{"compound": "Ca-doped Sr2TiO4 (Ruddlesden-Popper phase, 2 Sr replaced per 4 formula units)", "system": "lowest arrangement found, stress-free, space group Cm, the ideal Ruddlesden-Popper cell's axes a ≤ b", "method": "r2SCAN+rVV10", "remark": "not checked against measurements; its symmetry isn't settled", "lattice constant a [Å]": 3.867, "lattice constant b [Å]": 3.869, "lattice constant c [Å]": 12.353, "volume per formula unit [Å³]": 92.40, "mean bond angle at the anions that join octahedra [degrees]": 175.5}
{"compound": "perovskite CaTiO3", "system": "(001) film clamped to the lattice of LaNiO3, space group P21/m, pseudocubic axes a ≤ b", "method": "DFT-PBEsol", "remark": "not checked against measurements; its symmetry isn't settled", "lattice constant a [Å]": 3.796, "lattice constant b [Å]": 3.796, "lattice constant c [Å]": 3.813, "volume per formula unit [Å³]": 54.92, "mean bond angle at the anions that join octahedra [degrees]": 153.7, "largest deviation of a cell angle from 90° [degrees]": 1.1}
{"compound": "Pca2_1 HfO2:Sc with 6.25% Sc on the cation sublattice and 1.56% compensating plus 3.12% uncompensated V_O on the O sublattice", "system": "fully relaxed, single Hf30Sc2O61 SQS", "method": "DFT-r2SCAN", "remark": "not checked against measurements", "lattice constant a [Å]": 5.238, "lattice constant b [Å]": 5.025, "lattice constant c [Å]": 5.056}
{"compound": "wurtzite-structure AlN containing 16.7 at.% calcium and 8.33 at.% tantalum relative to total cations", "system": "fully relaxed, single Al36Ca8Ta4N48 SQS", "method": "DFT-HSE06", "remark": "not checked against measurements", "lattice constant a [Å]": 3.246, "lattice constant c [Å]": 5.115}
{"compound": "L10 PtZn", "method": "DFT-PBEsol", "lattice constant a [Å]": 2.8349, "lattice constant c [Å]": 3.4734, "observed": "a = 2.864, c = 3.51 Å (diffraction)"}
{"compound": "perovskite-phase KNbO3", "system": "coherently strained (001) film, biaxial ε∥ = -1%, P4mm symmetry, referred to pseudocubic axes with b ≥ a", "method": "DFT (LDA)", "remark": "not checked against measurements; functionals give different space groups", "lattice constant a [Å]": 3.924, "lattice constant b [Å]": 3.924, "lattice constant c [Å]": 4.014, "volume per formula unit [Å³]": 61.82, "mean bond angle at the anions that join octahedra [degrees]": 174.3}
{"compound": "sphalerite-type Al0.67Sc0.33N with Hf occupying 18.8% of the cation sublattice and compensating vacancies occupying 6.25% of it", "system": "fully relaxed, single Al20Sc16Hf9N48 SQS", "method": "DFT-PBEsol", "remark": "not checked against measurements", "lattice constant a [Å]": 4.653}
{"compound": "wurtzite-structure GaN containing 8.33 at.% calcium and 8.33 at.% titanium relative to total cations", "system": "(0001) film, equibiaxial strain -2%, one SQS realization, cell contents Ga40Ca4Ti4N48", "method": "DFT-PBEsol", "remark": "not checked against measurements", "lattice constant a [Å]": 3.178, "lattice constant c [Å]": 5.284}
{"compound": "Al0.67Sc0.33N in the zinc blende structure with calcium occupying 12.5% of the cation sites and compensating vacancies at 4.17% of the nitrogen sites", "system": "fully relaxed, single Al26Sc16Ca6N46 SQS", "method": "DFT-PBEsol", "remark": "not checked against measurements", "lattice constant a [Å]": 4.633}
{"compound": "a random fcc Cu0.917Si0.083 alloy", "method": "DFT-r2SCAN", "lattice constant a [Å]": 3.583, "mean Cu-Cu bond length [Å]": 2.536, "mean Cu-Si bond length [Å]": 2.516, "mean Si-Si bond length [Å]": 2.700}
{"compound": "Si (elemental silicon)", "space_group": "No. 227", "method": "RPBE", "lattice constant a [Å]": 5.498}
{"compound": "polar Pca2₁ HfO2 with cation-site fractions of 6.25% La and 6.25% Ta", "system": "(001) film, equibiaxial strain 0%, one SQS realization, cell contents Hf28La2Ta2O64", "method": "DFT (LDA)", "remark": "not checked against measurements", "lattice constant a [Å]": 5.203, "lattice constant b [Å]": 5.017, "lattice constant c [Å]": 5.034}
{"compound": "wurtzite Al0.75Sc0.25N with Y on 8.33% of the cation sites", "system": "stress-free, one quasi-random Al32Sc12Y4N48 cell", "method": "DFT-r2SCAN", "remark": "not checked against measurements", "lattice constant a [Å]": 3.287, "lattice constant c [Å]": 5.047}
{"compound": "perovskite-phase GdScO3", "system": "coherently strained (001) film, biaxial ε∥ = -2%, P21/m symmetry, referred to pseudocubic axes with b ≥ a", "method": "DFT (LDA)", "remark": "not checked against measurements", "lattice constant a [Å]": 3.826, "lattice constant b [Å]": 3.826, "lattice constant c [Å]": 3.981, "volume per formula unit [Å³]": 58.19, "mean bond angle at the anions that join octahedra [degrees]": 141.1, "largest deviation of a cell angle from 90° [degrees]": 3.0}
{"compound": "cubic rocksalt (B1) GaN with magnesium and silicon substituting 25% and 25% of the cations, respectively", "system": "fully relaxed, single Ga24Mg12Si12N48 SQS", "method": "DFT (LDA)", "remark": "not checked against measurements", "lattice constant a [Å]": 4.137}
{"compound": "anatase TiO2 with 2 Gd for Ti and 1 O vacancy in 8 formula units", "system": "lowest arrangement found, stress-free, space group P1, the ideal anatase cell's axes a ≤ b", "method": "DFT (LDA)", "remark": "not checked against measurements; the anatase cell is probably only metastable; the anatase cell is partly reconstructed", "lattice constant a [Å]": 3.513, "lattice constant b [Å]": 3.552, "lattice constant c [Å]": 10.538, "volume per formula unit [Å³]": 32.65, "largest deviation of a cell angle from 90° [degrees]": 4.9}
{"compound": "HfO2:Nd (Pca2₁, 6.25% cation-site substitution, 1.56% of O sites vacant for charge balance)", "system": "fully relaxed, single Hf30Nd2O63 SQS", "method": "DFT-r2SCAN", "remark": "not checked against measurements", "lattice constant a [Å]": 5.275, "lattice constant b [Å]": 5.054, "lattice constant c [Å]": 5.098}
{"compound": "wurtzite-structure AlN containing 16.7 at.% zinc and 16.7 at.% zirconium relative to total cations", "system": "(0001) film, equibiaxial strain +1%, one SQS realization, cell contents Al32Zn8Zr8N48", "method": "DFT (LDA)", "remark": "not checked against measurements", "lattice constant a [Å]": 3.232, "lattice constant c [Å]": 4.957}
{"compound": "wurtzite Al0.75Sc0.25N containing 16.7 at.% gadolinium relative to total cations", "system": "fully relaxed, single Al28Sc12Gd8N48 SQS", "method": "r2SCAN+rVV10", "remark": "not checked against measurements", "lattice constant a [Å]": 3.352, "lattice constant c [Å]": 5.103}
{"compound": "GaN:Gd (33.3 cat%), layered hexagonal structure with the layers fixed flat", "system": "fully relaxed, single Ga32Gd16N48 SQS", "method": "DFT (LDA)", "remark": "not checked against measurements", "lattice constant a [Å]": 3.526, "lattice constant c [Å]": 4.804}
{"compound": "CaPb3", "space_group": "No. 221", "method": "DFT-r2SCAN", "remark": "the lattice has imaginary phonons at 295 K in one or more functionals", "lattice constant a [Å]": 4.914, "observed": "a = 4.9 Å (cP4)"}
{"compound": "layered hexagonal polymorph of AlN (kept unbuckled) containing 2.08% zinc in its cation sublattice and 2.08% oxygen in its anion sublattice", "system": "fully relaxed, single Al47ZnN47O SQS", "method": "DFT-r2SCAN", "remark": "not checked against measurements", "lattice constant a [Å]": 3.295, "lattice constant c [Å]": 4.149}
{"compound": "polar orthorhombic (Pca21) ZrO2 with Y on 6.25% of the cation sites, Gd on 6.25% of the cation sites and compensating vacancies on 3.12% of the O sites", "system": "stress-free, one quasi-random Zr28Y2Gd2O62 cell", "method": "r2SCAN+rVV10", "remark": "not checked against measurements; a more distorted form of the stress-free polar phase is lower", "lattice constant a [Å]": 5.288, "lattice constant b [Å]": 5.106, "lattice constant c [Å]": 5.160}
{"compound": "polar orthorhombic (Pca21) Hf0.5Zr0.5O2 with Ca on 6.25% of the cation sites and compensating vacancies on 3.12% of the O sites", "system": "(001) film at 0% biaxial strain, one quasi-random Hf15Zr15Ca2O62 cell", "method": "DFT (LDA)", "remark": "not checked against measurements", "lattice constant a [Å]": 5.201, "lattice constant b [Å]": 5.002, "lattice constant c [Å]": 5.055}